{"formula": "K3F2Br(010) slab", "sg": "Immm, No. 71", "case": "13.1 Å film", "xc": "r2SCAN+SOC", "electron affinity χ [eV]": 0.80}
{"formula": "K2LiBO3", "sg": "P1, No. 1", "case": "N_O (site 3 of 3), 1 in 18", "xc": "WC", "remark": "doubtful: it includes the strain energy of another functional's geometry", "energy of substitution [eV]": 4.75}
{"formula": "Cd3Zn2S4Te", "sg": "Imm2, No. 44", "xc": "HSE06", "a-axis length [Å]": 4.108, "cell parameter along the b axis [Å]": 4.145, "length of lattice vector c [Å]": 29.26}
{"formula": "Sr-Sn compound SrSn4", "sg": "Cmcm, No. 63", "case": "(110) face, 4.6 Å film", "xc": "HSE06", "calculated bandgap energy [eV]": 0.00, "experimental value": "bulk SrSn4 (Cmcm): band gap 0 eV (a metal, no gap)"}
{"formula": "NiAs-type AuSn", "xc": "SG4", "average DOS within approximately ±0.4 eV of the Fermi level [states/eV per atom]": 0.340}
{"formula": "AlB3P2As2(11-20) slab", "sg": "P3m1, No. 156", "case": "8.4 Å film", "xc": "v2-sregTM", "ionization energy [eV]": 5.05}
{"formula": "La-Rh-Ga compound LaRhGa6", "sg": "P4/mmm, No. 123", "xc": "r2SCAN+SOC", "average DOS within approximately ±0.4 eV of the Fermi level [states/eV per atom]": 0.310}
{"formula": "BaAl2O4", "sg": "Ama2", "case": "neutral Al vacancy, 42-atom cell", "xc": "HSE06", "calculated largest gap near E_F [eV]": 2.930, "calculated energy gap between occupied and unoccupied states [eV]": 1.499, "total spin magnetic moment of the cell [Bohr magnetons]": 3, "maximum spin magnetic moment on a single atom [Bohr magnetons]": 0.707, "experimental value": "undoped BaAl2O4 (P63): band gap 5.8 eV (approximate)"}